Calculated properties

Sn3 U1 (#221); PBEsol+SOC (remark: not the ground state); density of states N(E) averaged over approximately EF ± 0.2 eV: 1.502 states/eV per atom; largest single-atom μ_orb (magnitude): 1.547 μB
Sn1 Ta1 Ti2 (#131), -2% equibiaxial strain in (001); hybrid DFT (HSE06); density of states N(E) averaged over approximately EF ± 0.2 eV: 1.306 states/eV per atom; strain energy: 12.08 meV/atom; avg. in-plane stress (+ = tension): -5.389 GPa
SiO₂ (silicon(IV) oxide) (#1), uniaxial strain ∥ [100]: -1%; DFT (r2SCAN); average volume per atom: 17.0 A^3/atom; vs measured: unstrained SiO2 (P1): volume 14.74 Å³/atom (diffraction)
Co1 Nb2 Ru4 W1 (#12); PET-OMat-S (machine-learned potential); formation energy: -0.02 eV per atom
K2 O4 P1 Tl1 (#44), +1.5% equibiaxial strain in (001); DFT (PBEsol) (remark: doubtful); harmonic average of the effective mass of holes over crystal directions: 1.392 m0
Rb2TeO4 (I4/mmm); SevenNet-0 (machine-learned potential); formation energy: -1.37 eV per atom
Al2 Fe1 Sc1 (#63), collinear AFM, moments changing sign from one (100) plane to the next; DFT (PBEsol); density of states N(E) averaged over approximately EF ± 0.4 eV: 0.950 states/eV per atom; largest local spin magnetic moment μ_spin: 0.000 μB; energy relative to the ferromagnetically initialized state: 2.35 meV per Fe atom
Fe4 V5 W1 (#123); DFT (PBEsol); largest local spin magnetic moment μ_spin: 0.897 μB; MAE per atom (> 0 for easy axis): -0.016 meV/atom; magneto-crystalline anisotropy energy (MAE) per volume (positive values favour an easy axis): -0.212 MJ/m³; orbital moment of the most magnetic element: 0.016 μB; G_Hill: 75.10 GPa; polycrystalline Young's modulus (Hill): 203.8 GPa
Mg1 N2 V1 (#194), in the unit cell of MgMoN₂; DFT (r2SCAN); average nearest-neighbour interatomic distance: 2.107 angstrom; V-site bond length averaged over the 6 nearest neighbours: 2.079 angstrom
Hf6 Pb2 Rh1 (#189), uniaxial strain ∥ [0001]: +2%; DFT (r2SCAN); lattice parameter a: 7.954 angstrom; unit-cell parameter c: 3.560 angstrom; ρ: 13.52 g/cm3; average nearest-neighbour interatomic distance: 2.859 angstrom; minimum first-shell coordination distance d_min of Hf: 2.642 angstrom; longest Hf bond length in the first coordination shell: 3.560 angstrom
C3 Cr2 Ta4 (#156); DFT (r2SCAN); formation energy: -0.39 eV per atom
Ca1 Ir1 Pb2 (#63), +2% equibiaxial strain in (001); vdW-DF-cx; density of states N(E) averaged over approximately EF ± 0.2 eV: 0.517 states/eV per atom
Mg2Be4Se3Te3 (P3m1); SG4; formation energy: -0.56 eV per atom
Ba2Ca2Hg4BiSb3 (Cm), on the lattice of Ba2Ca2Au4BiSb3; DFT (PBEsol); density of states N(E) averaged over approximately EF ± 0.4 eV: 0.447 states/eV per atom
Y2FeC (Immm), no spin; DFT (PBEsol); lattice parameter a: 3.484 angstrom; lattice parameter b: 3.637 angstrom; ρ: 5.060 g/cm3; average nearest-neighbour interatomic distance: 2.106 angstrom
B1 Ni2 Rh4 Ti2 (#139), uniaxial strain ∥ [110]: +1%; DFT (PBEsol); average volume per atom: 12.5 A^3/atom
Ir3 O8 Ru1 (#148); SevenNet-0 (machine-learned potential); formation energy: -0.78 eV per atom
Au2 Pd6 V1 (#12), +1.5% shear deformation between [001] and [010]; DFT (PBEsol); density of states N(E) averaged over approximately EF ± 0.2 eV: 0.988 states/eV per atom; degree of spin polarisation around EF: 28.86 %; largest local spin magnetic moment μ_spin: 0.708 μB; strain energy: 1.007 meV/atom; shear stress: 1.451 GPa
Lu2OIBr (C2/m); r2SCAN+D3(BJ); computed Eg: 0.20 eV
BaTaP2 (R-3m); DFT (PBEsol); wavenumber of the lowest-lying optical phonon at the Brillouin zone centre (negative if imaginary): 80.78 cm-1
Br2 Ca2 Hg1 O2 (#12); MGGAC; harmonic average of the effective mass of holes over crystal directions: 1.224 m0
Ge1 Ru2 (#194); PET-OMat-S (machine-learned potential); single-crystal elastic constant C11: 188.0 GPa; single-crystal elastic constant C12: 318.1 GPa; single-crystal elastic constant C13: 158.1 GPa; single-crystal elastic constant C33: 311.8 GPa; single-crystal elastic constant C44: 20.51 GPa
Ir2Co3PtAl2 (Pmmm), -1% biaxial strain in the (001) plane; HISS; computed Eg: 0.00 eV
Cr1 Mo6 V1 (#65); WC; density of states N(E) averaged over approximately EF ± 0.2 eV: 0.623 states/eV per atom